* CrF2 (P21/c, No. 14): RPBE formation energy -2.21 eV/atom [experiment: formation enthalpy -757 kJ/mol (298 K)]
* spinel MnV2O4: HSE06 volume 11.0 Å³/atom [experiment: volume 11.04 Å³/atom (diffraction)]
* AlB2-type ThSi2: BLYP formation energy -0.39 eV/atom [experiment: formation enthalpy -174.1 kJ/mol (hexagonal, 298 K)]
* B1 RbI, r2SCAN+rVV10 optimized structure: B3LYP computed band gap 5.27 eV [experiment: optical gap 5.7 eV (lowest absorption peak)]
* tetragonal BaC2: r²SCAN0 formation energy -0.11 eV/atom [experiment: formation enthalpy -17.7 kcal/mol, or -0.256 eV/atom (298 K)]
* B20 RuGe: PET-MAD (a learned potential that was trained on r²SCAN), at its own relaxed structure and not DFT's formation energy -0.26 eV/atom
* MnPd (Pm-3m, No. 221): MACE-MPA-0 (a learned potential that was trained on PBE), at its own relaxed structure and not DFT's formation energy -0.20 eV/atom
* inverse spinel CuFe2O4 (Imma): PBE+U formation energy -1.38 eV/atom [experiment: CuFe2O4 (phase not stated): formation enthalpy -231.35 kcal/mol (298 K)]
* triclinic CuWO4 (P-1): LAK spin moment of Cu 0.72 μB [experiment: ordered moment 0.67 μB (triclinic cuproscheelite, for Cu)]
* PrFe4P12 (Im-3, No. 204): optB88-vdW (remark: 4f moments left out) magnetic moment 0.00 μB/atom
* C14 ScMn2 (P63/mmc): SCAN magnetic moment 0.04 μB/atom
* ScNi (Pm-3m, No. 221): r²SCAN lattice constant a 3.146 Å [experiment: a = 3.171 Å (diffraction)]
* PdSe (P42/mbc, No. 135): r²SCAN+D4 lattice constant a 11.656 Å, lattice constant c 7.024 Å [experiment: a = 11.565, c = 6.998 Å]
* β-Cs2SO4: HSEsol lattice constant a 8.199 Å, lattice constant b 6.188 Å, lattice constant c 10.861 Å [experiment: a = 8.218, b = 6.244, c = 10.916 Å (diffraction, on the paper's own axes)]
* magnetoplumbite-type SrFe12O19: r²SCANh computed least direct gap 2.55 eV [experiment: smallest direct gap 1.7 eV]
* Na (Im-3m, No. 229): r²SCAN elastic constant C33 8.8 GPa, elastic constant C44 6.4 GPa, elastic constant C66 6.4 GPa [experiment: C44 4.2 GPa (bcc)]
* monoclinic ZrO2 (P21/c, No. 14): HSE06, Reuss's bound, as under hydrostatic pressure bulk modulus 201 GPa [experiment: bulk modulus 210 GPa (ZrO2 type, 7-coordinated)]
* inyoite (CaB3O3(OH)5·4H2O): r²SCAN+rVV10 lattice constant a 8.249 Å, lattice constant b 11.903 Å, lattice constant c 10.501 Å, cell angle β 114.46 degrees
* chalcopyrite ZnGeP2 (I-42d, No. 122): HSEsol volume 19.6 Å³/atom [experiment: volume 20.05 Å³/atom (diffraction)]
* La4FeSb2Se10 (Pbcm, No. 57): r²SCAN spin moment of Fe 3.25 μB
* Be (P63/mmc, No. 194): HSEsol elastic constant C33 405 GPa, elastic constant C44 182 GPa, elastic constant C66 150 GPa [experiment: C33 349 GPa (single crystal), C44 162.5 GPa (single crystal, 298 K, adiabatic), C66 132.8 GPa (hcp, 300 K)]
* PrLuSe3 (Cmcm, No. 63): r²SCAN (remark: 4f levels left out) computed least direct gap 1.22 eV
* monticellite (CaMgSiO4) (Pnma, No. 62): r²SCAN0 computed band gap 7.75 eV
* RbInS2 (C2/c), on the r2SCAN+rVV10 structure: HSE06 computed band gap 3.29 eV
* CsMnBr3 (P63/mmc, No. 194): vdW-DF3-opt2 elastic constant C33 43.8 GPa, elastic constant C44 5.1 GPa, elastic constant C66 11.3 GPa [experiment: C33 39.3 GPa (single crystal, 298 K, ultrasonic phase comparison), C44 2.9 GPa (single crystal, 298 K, ultrasonic phase comparison)]
* ICl (P21/c), on the r2SCAN+rVV10 structure: RPA formation energy -0.16 eV/atom [experiment: formation enthalpy -8.03 kcal/mol, or -0.174 eV/atom (298 K)]
* geikielite (MgTiO3) (R-3, No. 148): r²SCAN static dielectric constant 18.0 [experiment: static permittivity 16 (microwave circulator material)]
* GdRu2 (P63/mmc, No. 194): HSEsol volume 17.3 Å³/atom
* cubanite (CuFe2S3) (Pnma): HSEsol volume 18.5 Å³/atom [experiment: volume 18.68 Å³/atom (diffraction)]
* bromellite (BeO): revTPSS elastic constant C33 472 GPa, elastic constant C44 136 GPa, elastic constant C66 158 GPa [experiment: C33 494 GPa (bromellite, 298 K), C44 147.7 GPa (bromellite, single crystal), C66 152 GPa (single crystal)]
* orthoferrite SmFeO3: revPBE+D3 (remark: in its own antiferromagnetic order; 4f moments left out) magnetic moment 0.00 μB/atom [experiment: saturation moment per atom 0.0082 μB (orthoferrite, in a saturating field, weak ferromagnetic moment of canted antiferromagnet)]
* Cu3Au-type PdCu3: AM05 formation energy -0.10 eV/atom